hexagonal zinc(II) selenide was studied in PET-MAD-S 1.6 (machine-learned potential), where its cell volume per atom equals 22.8 Å3/atom. In the lab, ZnSe (P63mc) shows a volume of 22.39 Å³/atom (diffraction).
La4MgOS6 [P6_3mc] ([0001] axis strained by +3%, remaining dimensions unchanged) was studied in PBE, where its average nearest-neighbor distance ⟨dNN⟩ equals 2.574 Å, its minimum first-shell distance around S equals 2.575 Å and its longest center-to-vertex distance in the S coordination polyhedron equals 3.045 Å.
GaAl2 [P-3m1] ((0001)-plane biaxial strain: +2.4%) was studied in r2SCAN (remark: doubtful), where its elastic strain energy equals 5.302 meV/atom.
Within r2SCAN, MgCdTe2 [P4/mmm] is found to have a density of states N(E) averaged over approximately EF ± 0.2 eV of 0.167 states/eV per atom and an average Fermi velocity of 3.957 10⁵ m/s.
Ta3As5 [Pmmm] (at 12 GPa) was studied in r2SCAN, where its computed energy band gap equals 0.00 eV.
SnPbGeSi3N8 [Pm] ((001)-plane biaxial strain: -1%) was studied in PBE, where its elastic strain energy equals 1.970 meV/atom and its ⟨σ∥⟩ (tension positive) equals -2.339 GPa.
Nb4CN3 [R-3m] was studied in PET-OMAD-S (machine-learned potential), where its lowest zone-centre optic mode frequency (negative when imaginary) equals 108.3 cm⁻¹.
AlGaNAs [Cm] (Cm order with 56% unlike pairs) was studied in PET-OMAD-S (machine-learned potential), where its formation energy from the elements equals -0.35 eV/atom.